DFT results

Si2BGe (C2/m), on the lattice of Si2CGe
functional: MS1
remark: doubtful: a label or description may not fit the structure that was computed
calculated band gap: 0.00 eV

Ru2NiAl3 (P4/mmm), on the lattice of Fe2NiAl3
functional: PBEsol+DMFT
max. long-lived d moment (PM state): 0.080 Bohr magnetons
largest instantaneous d-shell moment m$_{inst}$: 1.328 Bohr magnetons
mass enhancement m*/m: 1.135

RuPtCuAl3 (Cmmm)
functional: DFT-r2SCAN
ΔH$_f$: -0.73 eV/atom

rhombohedral BeHg$_2$Te$_4$Zn (R3m)
functional: DFT-r2SCAN
m$_h$* (harmonic average over directions): 0.122 m_0

monoclinic AlAs$_2$Ga$_3$N$_2$ (Pm), under biaxial strain of -1% in the (001) plane
functional: DFT-PBEsol
V/N: 15.9 Å^3/atom

β-lithium phosphate
functional: DFT-r2SCAN
calculated band gap: 6.75 eV
experimental value: Li3PO4 (Pnma): optical gap = 8.37 eV (single crystal, 78 K, optical absorption edge at K = 100 cm-1)

orthorhombic As$_2$BGa$_2$P (Imm2)
functional: DFT-HSE06
lattice parameter a: 3.688 Å
lattice constant b: 11.24 Å
lattice parameter c: 5.364 Å
density ρ: 4.945 g/cm3
mean nearest-neighbour distance: 2.181 Å
min. B–1NN distance: 2.081 Å

monoclinic Fe$_4$MnNiPt$_2$ (P2/m), Pmmm site ordering
functional: DFT-r2SCAN
density of states within about 0.4 eV of the Fermi energy: 0.618 states/eV per atom
spin polarisation near the Fermi level: -54.32 %
max. atomic spin moment m$_s$: 3.853 Bohr magnetons

tetragonal NbNiSi (P4/nmm)
functional: DFT-PBEsol
density of states within about 0.2 eV of the Fermi energy: 0.795 states/eV per atom
ΔE (vs. Pnma phase): 38.46 meV/atom

ordered Hf$_{0.75}$Ti$_{0.25}$S$_2$, two-dimensional crystal, biaxial in-plane strain ε = +1.5%
functional: DFT-PBEsol
electron affinity χ: 5.59 eV

orthorhombic CoNiPd$_4$Sn$_2$ (Amm2)
functional: MACE-MPA-0 (machine-learned potential)
V/N: 15.4 Å^3/atom

hexagonal CuFeP$_2$Sr$_2$ (P$\bar{6}$m2)
functional: DFT (LDA)
remark: not the ground state; doubtful: it includes the strain energy of another functional's geometry
ΔH$_f$: -0.66 eV/atom

SrCaNi2Al6 (Amm2)
functional: DFT-r2SCAN
density of states within about 0.2 eV of the Fermi energy: 0.470 states/eV per atom

K2CrSe2 (Ibam)
functional: DFT-r2SCAN
remark: not the ground state
magnetic moment: 0.80 Bohr magnetons per atom

tetragonal CFe$_2$SnW (P4/mmm)
functional: DFT (LDA)
density of states within about 0.2 eV of the Fermi energy: 0.983 states/eV per atom
spin polarisation near the Fermi level: -24.16 %
max. atomic spin moment m$_s$: 1.225 Bohr magnetons

tetragonal F$_5$KPb$_2$ (I4/mmm)
functional: DFT-HSE06
calculated band gap: 5.07 eV

triclinic Ca$_2$CrP$_3$ (P$\bar{1}$), -3% biaxial strain parallel to (001), zero out-of-plane strain
functional: SCAN+rVV10
density of states within about 0.4 eV of the Fermi energy: 0.383 states/eV per atom

trigonal Fe$_2$Pt$_7$ (P$\bar{3}$1m), uniaxially strained by +0.5% along [0001]
functional: WC
density of states within about 0.2 eV of the Fermi energy: 0.896 states/eV per atom
spin polarisation near the Fermi level: -22.86 %
max. atomic spin moment m$_s$: 3.186 Bohr magnetons

tetragonal Pb$_4$S$_3$Se$_2$Sn (I4/mmm)
functional: DFT-r2SCAN
lattice parameter a: 4.269 Å
lattice parameter c: 30.13 Å
density ρ: 7.268 g/cm3
mean nearest-neighbour distance: 2.961 Å
min. Pb–1NN distance: 2.934 Å
largest Pb–ligand distance in the first coordination shell: 3.115 Å

CoFe7B4 (Amm2), at 3 GPa
functional: DFT-PBEsol
lattice parameter a: 7.002 Å
lattice constant b: 4.133 Å
lattice parameter c: 7.033 Å
density ρ: 8.046 g/cm3
mean nearest-neighbour distance: 2.094 Å
min. Fe–1NN distance: 2.117 Å

tetragonal Pb$_3$S$_5$Zn$_2$ (I$\bar{4}$m2)
functional: MS-PBEl
electron effective mass m*: 1.09 m_0

rhombohedral O$_8$Sb$_2$Sr$_3$ (R$\bar{3}$m)
functional: evGW0@PBEsol
calculated direct band gap: 5.182 eV

Zn4Te2SSe (Cm, monoclinic)
functional: DFT-PBEsol
ΔH$_f$: -0.52 eV/atom

tetragonal InPd$_3$Zn$_2$ (P4/mmm), uniaxially strained by -2.4% along [100]
functional: DFT-r2SCAN
lattice parameter c: 9.893 Å
density ρ: 10.32 g/cm3
mean nearest-neighbour distance: 2.672 Å
min. Pd–1NN distance: 2.636 Å
largest Pd–ligand distance in the first coordination shell: 3.102 Å
mean transverse strain ε$_{trans}$: 1.178 %

tetragonal ordered NaBr$_{0.5}$I$_{0.5}$ (P4/mmm)
functional: r²SCAN0
calculated band gap: 6.08 eV

trigonal Cl$_6$CrRbV (P$\bar{3}$1c), +1.5% biaxial strain parallel to (0001), zero out-of-plane strain
functional: DFT-HSE06
magnetic moment: 0.67 Bohr magnetons per atom

monoclinic MnP$_2$PdZr$_4$ (Pm)
functional: PBEsol+SOC
density of states within about 0.2 eV of the Fermi energy: 0.737 states/eV per atom
max. atomic spin moment m$_s$: 2.231 Bohr magnetons
largest orbital moment magnitude on any atom: 0.011 Bohr magnetons

rhombohedral Ag$_2$Al$_4$Cu (R3m), under biaxial strain of -2% in the (0001) plane
functional: TASK
remark: doubtful
density of states within about 0.2 eV of the Fermi energy: 0.244 states/eV per atom

Rh3Zn2Bi (P-3m1)
functional: PET-OMAD-S (machine-learned potential)
V/N: 14.9 Å^3/atom

TiZrVTe6 (Cm), +1.6% biaxial strain in the (001) plane, other dimensions held
functional: r²SCAN+rVV10
density of states within about 0.2 eV of the Fermi energy: 0.353 states/eV per atom
spin polarisation near the Fermi level: 40.09 %
max. atomic spin moment m$_s$: 1.899 Bohr magnetons
E$_{strain}$: 3.354 meV/atom
average in-plane stress (tensile positive): 1.130 GPa

hexagonal Al$_6$Ge$_2$Mn (P$\bar{6}$2m), lattice parameters set to MnAl$_6$Si$_2$ values
functional: DFT-HSE06
bulk modulus B$_0$: 118 GPa

monoclinic S$_2$Se$_2$SnZr (C2/m)
functional: r²SCAN+D3(BJ)
density ρ: 4.830 g/cm3
mean nearest-neighbour distance: 2.618 Å
lattice parameter a: 13.85 Å
lattice constant b: 3.717 Å
lattice parameter c: 6.505 Å
conventional unit cell angle β: 117.5 degrees